Computed values

Within r2SCAN, Mg2ZnGa (P4/mmm, tetragonal) is found to have a mean atomic volume of 17.9 Å3/atom. alpha-ZrSi was studied in r2SCAN, where its mean atomic volume equals 17.7 Å3/atom. Experiment gives ZrSi (Pnma) a volume of 17.41 Å³/atom (diffraction). Within r2SCAN, MgNbFeIr (F-43m) is found to have a mean atomic volume of 15.1 Å3/atom. Within r2SCAN, Sc12Mn5C15 (P-62m, hexagonal) is found to have a mean atomic volume of 12.8 Å3/atom.